Computed values

BiAlS3 (space group P2_1/c)
functional: r²SCAN with spin–orbit coupling
900 K undoped thermopower along the axis of second-highest σ: 95 uV/K

hexagonal InGaO3, N_O defect, site 2b at 0 0 0.25
functional: r²SCAN with HSE06 band edges
trap level Et − Ev (3+/2+): 0.80 eV

ZnGeAsP (space group I212121)
functional: DFT (r2SCAN)
rms vibrational amplitude of Zn in the a direction at 298 K: 0.098 Å
rms displacement of Zn along the b axis at 298 K: 0.097 Å
root-mean-square displacement of zinc along the c axis at 298 K: 0.099 Å
rms vibrational amplitude of Ge in the a direction at 298 K: 0.083 Å
rms displacement of Ge along the b axis at 298 K: 0.082 Å
root-mean-square displacement of germanium along the c axis at 298 K: 0.080 Å

SrAu2InAl (space group I-4m2)
functional: DFT (r2SCAN)
size of the Au NMR quadrupolar coupling CQ: 91.4 MHz
Au NQR frequency ν_NQR (highest line): 45.7 MHz

calcium orthotellurate (space group P2_1/c), Ca_i defect, in the growth that favours it most
functional: r²SCAN with HSE06 band edges
remark: further charges may be stable
formation energy in the +2 charge state with the Fermi level at the valence band maximum: -1.33 eV

copper indium telluride (space group I-42d), on the r2SCAN+rVV10 structure
functional: G0W0@HSE06
theoretical smallest valence-to-conduction band separation at the same k-point: 1.23 eV
expt.: band gap = 0.95 eV

SnAs4Se7 (space group P-3m1)
functional: HSE06 with spin–orbit coupling
Seebeck tensor component Scc at 300 K without doping: -320 uV/K
Seebeck tensor component Scc at 600 K without doping: 279 uV/K

HgH2P4O12 (space group P2_1/c)
functional: DFT (r2SCAN)
EFG tensor eigenvalue Vzz for Hg: 19.8 ×10²¹ V/m²
ηQ(Hg): 0.34
size of the Hg NMR quadrupolar coupling CQ: 185 MHz
Hg NQR frequency ν_NQR (highest line): 94.4 MHz

tetragonal barium molybdate, neutral V_Mo defect, Mo-rich
functional: DFT (r2SCAN)
defect formation energy without geometry optimisation: 18.24 eV

rhombohedral Ge4As2Te7(0001) on rhombohedral SnSb2Te4(0001)
functional: r²SCAN+rVV10
interface dipole Δ: 0.16 eV

Ca2Au6Al3 (space group R-3c)
functional: DFT (r2SCAN)
EFG tensor eigenvalue Vzz for Au: 19.3 ×10²¹ V/m²
ηQ(Au): 0.62

AgGaTeS (space group Cc)
functional: r²SCAN+rVV10 and r²SCAN
hole polaron effective mass: 0.36 mₑ